When C14H14N4O6 in P-1 (under uniaxial strain of +3% in the [100] direction) is calculated with r2SCAN+rVV10, the cell volume per atom is 8.7 Å³ per atom. Experimentally, unstrained C14H14N4O6 (P-1) has a volume of 9.09 Å³/atom (100 K, diffraction).
When CoNi5O8 in F-43m (-2% (111) biaxial strain) is calculated with CHGNet 0.3.0 (machine-learned potential), the cell volume per atom is 10.0 Å³ per atom.
We ran r2SCAN+D3(BJ) on C7H5NO5 in P-1 and found that its cell volume per atom is 9.6 Å³ per atom. Experimentally, it has a volume of 9.91 Å³/atom (120 K, diffraction).
We ran r2SCAN meta-GGA on MnCo6Ga6 in Immm and found that its cell volume per atom is 13.2 Å³ per atom.
When FeAu4Cu3 in Pmmm is calculated with DFT (PBEsol), the cell volume per atom is 14.4 Å³ per atom.
When orthorhombic SrCuO2 (at 20 gigapascals) is calculated with DFT (PBEsol), the cell volume per atom is 12.0 Å³ per atom.
We ran HISS+SOC on fluorite-type PtSn2 in Fm-3m (+1.5% biaxial strain in the (111) plane) and found that its cell volume per atom is 22.4 Å³ per atom. When unstrained PtSn2 (Fm-3m) is measured, the volume is 22.25 Å³/atom (diffraction).
We ran r2SCAN meta-GGA on Cu2Ni in Cmcm and found that its cell volume per atom is 11.0 Å³ per atom.
When InBi in P-6m2 is calculated with HSE06 hybrid DFT (remark: doubtful: it relaxed to a cell whose proportions differ from the given one's by over 8%), the cell volume per atom is 29.2 Å³ per atom. When InBi (P4/nmm) is measured, the volume is 29.88 Å³/atom (diffraction).
We ran HSE06+D3(BJ) on C3H5NSe2 in P-1 and found that its cell volume per atom is 12.7 Å³ per atom.
We ran r2SCAN meta-GGA on Ag2AlGaO4 in R-3m and found that its cell volume per atom is 11.5 Å³ per atom.
When Mo4VCo5 in P4/mmm is calculated with MACE-MPA-0 (machine-learned potential), the cell volume per atom is 12.8 Å³ per atom.